First-principles data

Compound; Symmetry; System; Method; Remark; Result; experimental value
CdCuSn2O6; R3; -; MACE-MPA-0 (machine-learned potential); doubtful: the cell is unstable against strain in DFT; "second-order elastic constant C11 218.3 GPa; second-order elastic constant C12 139.9 GPa; second-order elastic constant C13 80.26 GPa; second-order elastic constant C33 153.4 GPa; second-order elastic constant C44 -12.87 GPa"; -
Bi2 Te3; -; free-standing 2D crystal; HSE06; -; E_vac − E_VBM 5.8 eV; -
Fe1 P8 W1; P-31c, no. 163; -; PBE; -; atomic volume 15 Å3/atom; -
ordered GeS0.5Se0.5; R-3m, no. 166; -; PBE; -; minimum optical phonon frequency ω_min at the Γ point (imaginary modes negative) -103.9 1/cm; -
La4 Lu1 Sc3 Si4; C2/m, no. 12; +1% uniaxial strain along [001]; PET-OMAD-S (machine-learned potential); -; "total energy per atom referenced to zero strain 0.651 meV atom⁻¹; uniaxial stress σ (positive in tension) 0.835 GPa"; -
Hf1 Se4 V1; Pc, no. 7; +1.5% biaxial strain in the (001) plane, other dimensions held; PBEsol; -; "DOS within ~0.4 eV of EF 0.448 states/eV per atom; spin polarization near EF 72.14 %; largest on-site spin moment 1.361 μB; total energy per atom referenced to zero strain 5.335 meV atom⁻¹; mean in-plane stress (negative in compression) 2.609 GPa"; -
In2GaAlN4; Pm; -; PET-OMAD-S (machine-learned potential); -; E_form -0.5 eV/atom; -
cubic perovskite LaAlO3; -; +2.25% shear strain between [001] and [110]; GW (G₀W₀@PBEsol); -; calculated Eg (direct) 4.934 eV; unstrained LaAlO3 (R-3c): band gap = 5.6 eV (single crystal, optical measurement)
La1 Lu1 Mg1 O4; I4mm, no. 107; at 4.5 GPa; PBEsol; doubtful; mh* (harmonic average over directions) 2.294 m_0; -
Ga-I; -; -; PBEsol; without LO-TO splitting; highest phonon wavenumber at q = 0 (without LO–TO splitting) 237 1/cm; highest zone-centre phonon = 246 cm⁻¹ (Raman scattering)
V2SeS; Pmmn; -0.8% biaxial strain in the (010) plane; PBEsol; -; "maximum distance from S to its first-shell neighbors 2.316 Å; perpendicular strain ε⊥ along the (010) normal 0.561 %"; -
ordered Ta0.8Nb0.2N; P-6m2, no. 187; -; PBE; -; DOS within ~0.2 eV of EF 0.042 states/eV per atom; -